Simulation summary

Crystal & Symmetry & Case & Functional & Remark & Result & experiment \\
\hline
cubic Ni4 Pt1 Ti1 & F$\bar{4}$3m, No. 216 & under an applied pressure of 10 GPa & r2SCAN & - & cell volume per atom 11.5 Å³/atom & - \\
YCo5 & P6/mmm & +0.75% shear strain between [11-20] and [1-100] & PBEsol & - & average nearest-neighbor distance ⟨d$_{NN}$⟩ 2.457 angstrom; shortest Co nearest-neighbour distance 2.388 angstrom; first-shell Co bond distance (max.) 2.422 angstrom & - \\
Na2CoF2Cl2 & C2/m & spins parallel & PBEsol & - & a 11.76 angstrom; lattice parameter b 3.593 angstrom; cell parameter along the c axis 6.363 angstrom; density ρ 3.038 g/cm3; average nearest-neighbor distance ⟨d$_{NN}$⟩ 2.174 angstrom & - \\
tetragonal F5 Fr2 Pt1 & P4/mmm, No. 123 & - & PBEsol & - & n(193 nm) 2.673; optical constant k at λ = 193 nm 0.611 & - \\
tetragonal Ag6 Al1 In1 Mg8 & I4/mmm, No. 139 & - & r2SCAN & - & heat of formation -0.16 eV per atom & - \\
monoclinic Au1 P1 Te2 & Pm, No. 6 & - & r²SCAN+D3(BJ) & doubtful: two programs disagree under rev-vdW-DF2 & lattice parameter b 3.607 angstrom & - \\
Cd5Ir6Al & Immm & - & PET-OMat-S (machine-learned potential) & - & VRH shear modulus G 56.99 GPa; modulus of elasticity (Hill average) 152.8 GPa; isotropic Poisson ratio (VRH) 0.341; v$_{L}$ (polycrystal) 4.031 km/s; shear sound speed (polycrystalline) 1.981 km/s; θ$_{D}$ from the mean sound velocity 259.6 K & - \\
orthorhombic Co1 Pt3 & Cmmm, No. 65 & - & PBEsol & - & cell volume per atom 14.1 Å³/atom & Co1 Pt3 (Pm-3m): volume = 14.06 Å³/atom (diffraction) \\
monoclinic Pb7 S6 Se2 Sn1 & P2/m, No. 10 & -1.5% (100) biaxial strain & MACE-MPA-0 (machine-learned potential) & - & E$_{strained}$ − E$_{unstrained}$ 3.333 meV/atom; average of the two in-plane principal stresses (tension taken as positive) -1.295 GPa & - \\
Sc2Se3 & Fddd & +1.5% uniaxial strain along [001] & PBEsol & doubtful & effective mass of electrons 0.37 m_e & - \\
trigonal Cu7 Pt2 & P$\bar{3}$1m, No. 162 & - & EAM (force field) & - & lowest zone-center optical phonon frequency (negative if imaginary) 73.04 cm⁻¹ & - \\
triclinic C$_{18}$H$_{14}$O$_{2}$Se$_{2}$ & P$\bar{1}$, No. 2 & under biaxial strain of +3% in the (001) plane, other dimensions fixed & rVV10 & doubtful & effective mass of electrons 1.03 m_e & - \\
cubic Cs1 Cu2 H4 Rb1 & F$\bar{4}$3m, No. 216 & - & PET-OMat-S (machine-learned potential) & - & heat of formation -0.08 eV per atom & - \\
trigonal Al1 Hf1 N3 Nb1 & P$\bar{3}$m1, No. 164 & P$\bar{3}$m1-ordered, unlike-pair fraction 33% & r2SCAN & - & cell volume per atom 10.3 Å³/atom & - \\
TiSe2 & - & sheet & PBEsol & - & density of states N(E) averaged over approximately E$_{F}$ ± 0.2 eV 0.337 states/eV per atom & - \\
tetragonal Mg1 Rh4 Ti1 Zn2 & I$\bar{4}$m2, No. 119 & - & N12 & doubtful: it includes the strain energy of another functional's geometry & E − E(P4/mmm order, 100% unlike pairs) 11.45 meV/atom & - \\
orthorhombic Ge1 Pd1 S1 & Pca2$_{1}$, No. 29 & under biaxial strain of +1.5% in the (010) plane, other dimensions fixed & r2SCAN & - & computed electronic band gap 0.18 eV & - \\
cubic Ag1 B1 N4 Si4 & P$\bar{4}$3m, No. 215 & - & r2SCAN & - & cell volume per atom 28.3 Å³/atom & - \\
monoclinic H7 N1 S1 Si2 & Cc, No. 9 & -0.75% (001) biaxial strain & r²SCAN+rVV10 & doubtful: the cells may differ in a second way, such as a distortion that only some of them made, so their differences needn't come from the stated change & hole effective mass m$_{h}$* harmonically averaged over directions 1.469 m_e; E$_{strained}$ − E$_{unstrained}$ 0.773 meV/atom; average of the two in-plane principal stresses (tension taken as positive) -0.353 GPa & - \\
rhombohedral Hg4 Mg3 Se7 & R3m, No. 160 & R3m-ordered, unlike-pair fraction 14% & B3LYP+SOC & - & computed electronic band gap 0.62 eV & - \\
orthorhombic Hf1 Pt4 Sc1 Si2 & Amm2, No. 38 & - & PBEsol & - & bulk modulus B$_{0}$ 209 GPa & - \\
KRb5Ag2Br4 & C2/m & -1.5% uniaxial strain along [100] & RS-DDH & - & computed electronic band gap 3.28 eV & - \\
orthorhombic Al1 Mn1 Pt2 & Cmmm, No. 65 & - & PBEsol+DMFT & not the ground state & max. long-lived d moment (PM state) 3.737 μ_B; instantaneous d-shell moment (maximum over sites) 3.860 μ_B & - \\
hexagonal Al1 Ni1 Pd3 Sn1 & P$\bar{6}$m2, No. 187 & - & HSE12s & - & density of states N(E) averaged over approximately E$_{F}$ ± 0.2 eV 0.313 states/eV per atom & - \\
ZnY2SiN4 & I-42m & - & PBEsol & - & VRH shear modulus G 27.18 GPa; modulus of elasticity (Hill average) 76.33 GPa; second-order elastic constant C$_{11}$ 169.3 GPa; second-order elastic constant C$_{12}$ 112.2 GPa; second-order elastic constant C$_{13}$ 116.9 GPa & - \\
CaCePd2As2 & Pnnm & - & PBEsol & - & cell volume per atom 20.3 Å³/atom & - \\
tetragonal Au4 Ba2 Ga1 Zn3 & P$\bar{4}$m2, No. 115 & +3% (001) biaxial strain & PBEsol & doubtful & E$_{strained}$ − E$_{unstrained}$ 4.273 meV/atom & - \\
trigonal Mo2 Ru1 & P$\bar{3}$m1, No. 164 & - & RPA@PBEsol & doubtful: it includes the strain energy of another functional's geometry & heat of formation 0.15 eV per atom & - \\
Ga2Sc3N5 & C2/m & +3% biaxial strain in the (010) plane & PBEsol & - & computed electronic band gap 1.05 eV & - \\
monoclinic Be2 S3 Te1 Zn2 & Cm, No. 8 & - & HSE06 & - & a 12.64 angstrom; lattice parameter b 3.771 angstrom; cell parameter along the c axis 6.515 angstrom; density ρ 4.049 g/cm3; average nearest-neighbor distance ⟨d$_{NN}$⟩ 2.249 angstrom; conventional-cell β 100.1 deg & - \\
tetragonal Au1 Cd2 Ga1 Se4 & I$\bar{4}$2m, No. 121 & - & r2SCAN & - & heat of formation -0.56 eV per atom & - \\
hexagonal Bi1 P2 Sc3 & P6$_{3}$/mmc, No. 194 & - & r2SCAN & - & computed electronic band gap 0.00 eV & - \\